{"compound": "LuCoZn", "space_group": "Imma, #74", "method": "GGA-PBEsol", "incompressibility [GPa]": 122}
{"compound": "TlHfS₂Cl", "space_group": "P2₁/m, #11", "system": "-1.5% [010] uniaxial strain", "method": "GGA-PBEsol", "remark": "doubtful", "orientationally averaged electronic relative permittivity ε_r,∞": 7.295, "directionally averaged long-wavelength refractive index": 2.701}
{"compound": "15R-ZnS", "space_group": "R3m", "system": "+4.5% biaxial strain in the (0001) plane", "experimental value": "unstrained ZnS (15-layer polytype, R3m): volume = 19.85 Å³/atom (diffraction)", "method": "GGA-PBEsol", "V/N [Å³ per atom]": 20.4}
{"compound": "Rh₅Ru", "space_group": "P4/mmm, #123", "method": "HSE", "remark": "doubtful: it includes the strain energy of another functional's geometry", "formation energy [eV per atom]": 0.01}
{"compound": "chalcopyrite AgGaSe₂", "system": "+2.4% [110] uniaxial strain", "experimental value": "unstrained AgGaSe2 (I-42d): volume = 24.42 Å³/atom (diffraction)", "method": "r²SCAN", "V/N [Å³ per atom]": 25.0}
{"compound": "AgCdBi", "space_group": "C2/m, #12", "method": "MACE-MPA-0 (machine-learned potential)", "remark": "doubtful: it relaxed to a cell whose proportions differ from the given one's by over 8%", "wavenumber of the lowest-lying optical phonon at the Brillouin zone centre (negative if imaginary) [1/cm]": 27.32}
{"compound": "InLaPt₂Al₂", "space_group": "P-3m1, #164", "method": "mBEEF", "V/N [Å³ per atom]": 19.8}
{"compound": "HfZrPtN", "space_group": "P-6m2, #187", "method": "GGA-PBEsol", "incompressibility [GPa]": 204}
{"compound": "BaSe₃", "space_group": "P4/mbm, #127", "method": "r²SCAN", "remark": "doubtful", "m_e* [m₀]": 0.40}
{"compound": "CaCuBN", "space_group": "P4/nmm, #129", "method": "rMS-RPBEl", "average DOS within approximately ±0.2 eV of the Fermi level [states/eV per atom]": 0.265}
{"compound": "ZrWSe₃Te", "space_group": "P3m1, #156", "method": "r2SCAN+rVV10", "theoretical density [g cm⁻³]": 7.359, "mean distance to the closest neighbouring atom [Å]": 2.647, "lattice constant a [Å]": 3.627, "c-axis lattice parameter [Å]": 12.67, "mean bond length between the W site and its 6 nearest neighbours [Å]": 2.663}
{"compound": "chalcopyrite MgSiN₂", "system": "+3% [110] uniaxial strain", "experimental value": "unstrained MgSiN2 (Pna21): thermal conductivity = 23 W/(m K) (ceramic, 300 K), thermal conductivity = 23 W/(m K) (polycrystal, 300 K)", "method": "r²SCAN", "wavenumber of the lowest-lying optical phonon at the Brillouin zone centre (negative if imaginary) [1/cm]": 283.4, "lattice thermal conductivity at room temperature, averaged over x, y and z [W/mK]": 55.28, "lattice thermal conductivity perpendicular to the c axis at room temperature [W/mK]": 58.70, "lattice thermal conductivity κ_L along c at room temperature [W/mK]": 48.42, "Tr(κ_L)/3 at room temperature with zero isotopic mass variance [W/mK]": 58.43}
{"compound": "GaAlNAs", "space_group": "Pmn21", "method": "PET-OMAD-S (machine-learned potential)", "formation energy [eV per atom]": -0.56}
{"compound": "cubic perovskite BaCrO₃", "method": "SCAN", "remark": "not the ground state", "average DOS within approximately ±0.2 eV of the Fermi level [states/eV per atom]": 0.704, "spin polarisation near the Fermi level [%]": 100, "maximum local spin moment [μ_B]": 2.094}
{"compound": "CdZr₂N", "space_group": "R-3m, #166", "method": "LDA", "V/N [Å³ per atom]": 16.7}
{"compound": "HfZrNbTe₆", "space_group": "P3m1, #156", "system": "+0.8% biaxial strain parallel to (0001)", "method": "r2SCAN+rVV10", "strain along the (0001) plane normal [%]": -0.502}